DFT results

* Ba2AgSi3 (space group Fddd), In substituting for Si (site 2 of 2), 1 in 12: DFT (PBE) lattice constant a 8.742 angstrom, b-axis length 15.15 angstrom, unit cell dimension c 19.89 angstrom, average of the 3 shortest interatomic distances from the doping site 2.637 angstrom, per-atom volume change ΔV/V0 2.536 %
* ScCu₃In₂O₆ (space group C2/m), (010) surface plane, 9.8-Å-thick slab: DFT (PBEsol) mean NN distance 1.889 angstrom, slab thickness between the outermost nuclei 8.100 angstrom, shortest interatomic distance 1.802 angstrom
* RhCo (space group R3̄m), (112̄0) surface plane, 5.2-Å-thick slab: DFT (PBEsol) work function φ 4.62 eV
* Ge₄NF₄Cl (space group Cm): DFT (LDA) conduction-band effective mass 0.76 mₑ
* ordered In₀.₂Ga₀.₈As₀.₈Sb₀.₂ (space group R3m): PET-OMat-S+D3(BJ) (machine-learned potential) elastic stiffness constant C44 27.91 GPa, ν (Hill average) 0.273, HV (empirical estimate) 4.743 GPa, polycrystalline longitudinal sound velocity 4.333 km s⁻¹, transverse sound velocity vt of the polycrystalline aggregate 2.420 km s⁻¹, Debye temperature from elastic constants 273.5 K
* ordered Mg₀.₂₅Zn₀.₇₅O (space group Amm2), V_O× (next to 2 Mg and 2 Zn), relative to the pure elements, supercell of 32 atoms: MACE-MPA-0 (machine-learned potential) energy of formation 5.29 eV
* ordered Cs₀.₅K₀.₅Br (space group R3̄m): PW91 (remark: doubtful: it includes the strain energy of another functional's geometry) heat of formation -1.88 eV per atom
* Ca₆Ag₆As₅P (space group P6̄): DFT (LDA) (remark: doubtful: it includes the strain energy of another functional's geometry) enthalpy of mixing ΔH_mix from the P6̄2m end members CaAgP and CaAgAs 0.293 meV per atom
* ordered MoS₀.₅Se₁.₅ (space group P3m1), S_Mo× (next to 3 S and 3 Se), relative to the pure elements, supercell of 24 atoms: DFT (LDA) (remark: doubtful: it includes the strain energy of another functional's geometry) energy of formation 5.28 eV
* ordered W₀.₅Mo₀.₅Se₂ (space group P6̄m2), V_W×, 24-atom supercell: rev-vdW-DF2 mean radial displacement of the defect's first coordination shell (positive outward) -0.023 angstrom, max. displacement of host atoms 0.066 angstrom
* HfSn₂Se₆ (space group C2/m), sheet, thickness 1 layer: PBE+D3(BJ) heat of formation -0.56 eV per atom
* ordered Cd₀.₅Zn₀.₅Se₀.₅Te₀.₅ (space group R3m), Te_Se×, 28-atom supercell: HSE06@PBE calculated widest DOS gap near the Fermi level EF 1.459 eV, calculated HOMO-LUMO gap 1.459 eV
* B2 MgAu (space group Pm-3m), (110) surface, 6.9 Å film: PBE+D3 work function φ 4.13 eV
* Cu₆PtGa (space group P4/mmm), V_Cu× (next to 8 Cu and 4 Ga), relative to the pure elements, supercell of 32 atoms: DFT (PBE) energy of formation 0.60 eV
* C15 CsBi₂, V_Bi×, Cs-rich limit, 24-atom supercell: DFT (PBEsol) (remark: doubtful) energy of formation 0.34 eV
* half-Heusler yttrium platinum antimonide, (110) surface plane, 6.9-Å-thick slab: DFT (r2SCAN) mean NN distance 2.763 angstrom, slab thickness between the outermost nuclei 4.941 angstrom, shortest interatomic distance 2.687 angstrom
* NaGa4 (space group I4/mmm): DFT (LDA) electronic DOS in a window of about ±0.4 eV centered on the Fermi energy 0.234 states/eV per atom
* CrAsBr (space group P3m1): MACE-MPA-0 (machine-learned potential) (remark: doubtful: it includes the strain energy of another functional's geometry) heat of formation -0.19 eV per atom
* Hf₃VSi₄Ge₄ (space group C222): SevenNet-0 (machine-learned potential) heat of formation -0.43 eV per atom
* α-cristobalite-like carbon dioxide, (001) surface plane, 12.7-Å-thick slab: MACE-MPA-0 (machine-learned potential) E_surf -0.41 J/m²
* Al2CTe (space group R3m): hybrid DFT (HSE06) calculated energy band gap 0.47 eV
* SrPd₂As₂ (space group I4/mmm), (100) surface plane, 8.7-Å-thick slab: DFT (r2SCAN) work function φ 3.94 eV
* TiCrO₄ (space group Cmmm): DFT (PBE) lattice constant a 6.449 angstrom, b-axis length 6.482 angstrom, unit cell dimension c 2.935 angstrom
* TaSe2 (space group P63/mmc), sheet, 1 layer: PBE+D3(BJ) work function φ 5.36 eV; vs experimental value: TaSe2 (P63/mmc): work function 5.5 eV (film, 4 layers, in-situ ultraviolet photoemission)